Calculated properties

r2SCAN run on InAl3N2P2 (Cm) finished: volume = 15.9 Å³/atom
r2SCAN run on Ti2In (Cmcm) finished: volume = 18.4 Å³/atom
HSE06 run on Sc2HfNbGe2 (P-4m2) finished: volume = 19.8 Å³/atom
r2SCAN run on Ag2CdSnS4 (Pm) finished: volume = 24.8 Å³/atom
PET-OMAD-S (machine-learned potential) run on Ag2AlBSe4 (I-4) finished: volume = 21.3 Å³/atom
HSEsol run on Cu2ScGaSe4 (I-42m) finished: volume = 22.5 Å³/atom
WC run on BeCd4Te5 (I-4), P = 2 GPa finished: volume = 29.9 Å³/atom
r2SCAN run on In5GaS8 (I-4) finished: volume = 23.4 Å³/atom
HSE06 run on YIn4P5 (I-4m2) finished: volume = 26.8 Å³/atom
PET-OMat-S (machine-learned potential) run on ordered Si0.5Sn0.5 (P6_3mc) finished: volume = 28.0 Å³/atom
HSE06 run on tetragonal GeP finished: volume = 17.7 Å³/atom; vs measured: GeP (C2/m): volume 20.75 Å³/atom (90 K, diffraction)
rev-vdW-DF2 run on Cd4ZnS4Se (R3m), +2.4% biaxial strain in the (0001) plane finished: volume = 26.1 Å³/atom